DFT results

formula, space group, case, measured, method, volume per atom [Å^3/atom]
MgAu2Ga, P63/mmc, +0.5% biaxial strain in the (11-20) plane, "unstrained MgAu2Ga (P63/mmc): volume 17.91 Å³/atom (297 K, diffraction)", WC, 18
magnesium lanthanum arsenide (Mg2LaAs2), "P-3m1, No. 164", -, -, DFT (r2SCAN), 24
TiSnS2Se2, "C2/m, No. 12", -0.8% biaxial strain in the (100) plane, -, r2SCAN+rVV10, 23
cesium lithium rhodium oxide (Cs2Li2RhO4), "Immm, No. 71", +2% biaxial strain in the (001) plane, -, PET-OMat-S (machine-learned potential), 17
Mn3Pb, P63/mmc, at 2 GPa, -, DFT (r2SCAN), 18
Pt-Pd-Ni compound PtPd3Ni4, "I4/mmm, No. 139", -, -, EAM (force field), 13
Sc3BN4, "Imm2, No. 44", -, -, hybrid DFT (HSE06), 12
Ag-Cu compound AgCu5, "P-3m1, No. 164", -, -, EAM (force field), 13
barium tungstate, "Cmcm, No. 63", -, -, DFT (r2SCAN), 14
Y2RuZnC, P4/mmm, +2% biaxial strain in the (100) plane, -, optPBE-vdW, 20
C6H16Al2Cl4N2, "P-1, No. 2", at 1.5 GPa, -, rVV10, 10
hafnium vanadium oxide (HfV3O6), "R-3, No. 148", -2.4% biaxial strain in the (0001) plane, -, PET-MAD-S 1.6 (machine-learned potential), 12
tantalum nickel germanide (TaNiGe), "P4/nmm, No. 129", -, -, DFT-PBEsol, 14
Mg3SnGe5P6, "Cm, No. 8", -, -, DFT (r2SCAN), 19
Zr3Pt2NiGe3, P3m1, -, -, r2SCAN+SOC, 19
Ti-V-Co compound Ti3V2Co3, "Immm, No. 71", -, -, DFT (r2SCAN), 13
PbHg2SeTe2, "P3m1, No. 156", at 2 GPa, -, PET-OMAD-S (machine-learned potential), 34
Cd2SSe, "P3m1, No. 156", -, -, DFT (r2SCAN), 27
Hf3Mo2C2N3, "R3m, No. 160", -, -, DFT-PBEsol, 11
NpSb, Fm-3m, -, volume 30.58 Å³/atom (diffraction), optB88-vdW, 30
PtTiGeSi, "P4mm, No. 99", -, -, TM, 15
lead hafnium sulfide (PbHfS3), "Pnma, No. 62", -, volume 23.40 Å³/atom (diffraction), PET-OMat-S (machine-learned potential), 23
barium nickel oxide (Ba6Ni5O15), "R32, No. 155", at 6 GPa, -, DFT-PBEsol, 13
Nb11W, Immm, +1.5% uniaxial strain along [010], -, PET-MAD-S 1.6 (machine-learned potential), 18